Computed values

We ran DFT-r2SCAN on MgNi$_{7}$B$_{3}$ (space group I4$_{1}$/amd) and found that its volume is 9.6 Å³/atom.
We ran r2SCAN+rVV10 on CsCl-type EuTe and found that its volume is 31.2 Å³/atom. Experiment gives EuTe (Fm-3m) a volume of 35.68 Å³/atom (diffraction).